We ran r²SCAN on Li3AuTl2 [P4/mmm, #123] and found that its formation energy from the elements is -0.35 eV per atom.
We ran r²SCAN on NdRh3H6 [Cm, #8] and found that its formation energy from the elements is -0.34 eV per atom.
We ran r²SCAN on SrAsP2 [C2/m, #12] and found that its formation energy from the elements is -0.73 eV per atom.
When ZrTi3In2N2 [P3m1] is calculated with r²SCAN, the formation energy from the elements is -1.19 eV per atom.
We ran r²SCAN on Y4GeTe3 [R-3m] and found that its formation energy from the elements is -1.48 eV per atom.
We ran r²SCAN on Ge3Te4 [Pnma, #62] and found that its formation energy from the elements is 0.01 eV per atom.
When MgP2 [C2/m] is calculated with r2SCAN+rVV10, the formation energy from the elements is -0.23 eV per atom.
We ran r²SCAN on Sc3NiAl3Ge2 [P-62m] and found that its formation energy from the elements is -0.79 eV per atom.
We ran rev-vdW-DF2 on GeSiTe3 [R3, #146] and found that its formation energy from the elements is 0.01 eV per atom.
When Sr7Au3 [P63mc, #186] is calculated with r²SCAN, the formation energy from the elements is -0.54 eV per atom.
When La2TmSi2 [P4/mbm] is calculated with r2SCAN+rVV10, the formation energy from the elements is -0.78 eV per atom.
Measurements on K2SO3 (P-3m1) find a formation enthalpy of -267.7 kcal/mol (291 K). When K2SO3 [P-3m1, #164] is calculated with r²SCAN, the formation energy from the elements is -1.86 eV per atom.
We ran r²SCAN on Sc2AsS [R-3m, #166] and found that its formation energy from the elements is -1.88 eV per atom.
When MgMnFeTaO6 [R3, #146] is calculated with r2SCAN+U, the formation energy from the elements is -2.57 eV per atom.
When La2Y2Rh3 [C2/m, #12] is calculated with r²SCAN, the formation energy from the elements is -0.69 eV per atom.
When rhombohedral perovskite BiAlO3 is calculated with r2SCAN+rVV10, the formation energy from the elements is -2.35 eV per atom.
When SnGe2Si [I-42d, #122] is calculated with HSE06, the formation energy from the elements is 0.04 eV per atom.
We ran r2SCAN+rVV10 on SrZnBi2 [Cmcm, #63] and found that its formation energy from the elements is -0.38 eV per atom.
We ran r²SCAN on FeTi2O5 [Cmcm, #63] and found that its formation energy from the elements is -2.85 eV per atom.
We ran r²SCAN on La2FeO6 [P-1] and found that its formation energy from the elements is -2.59 eV per atom.
When WOI2Br [P42/mnm] is calculated with HSE06, the formation energy from the elements is -0.81 eV per atom.
When BaAu10Pb [Pmmm] is calculated with r²SCAN, the formation energy from the elements is -0.25 eV per atom.
We ran HSE06 on AgCu2SbTe4 [I-42m, #121] and found that its formation energy from the elements is -0.15 eV per atom.
In the lab, Co2FeAl (alloy, Pm-3m) shows a formation enthalpy of -90 kJ/mol, or -0.2332 eV/atom (298 K, high-temperature direct synthesis calorimetry). We ran r²SCAN on L21 Co2FeAl and found that its formation energy from the elements is -0.40 eV per atom.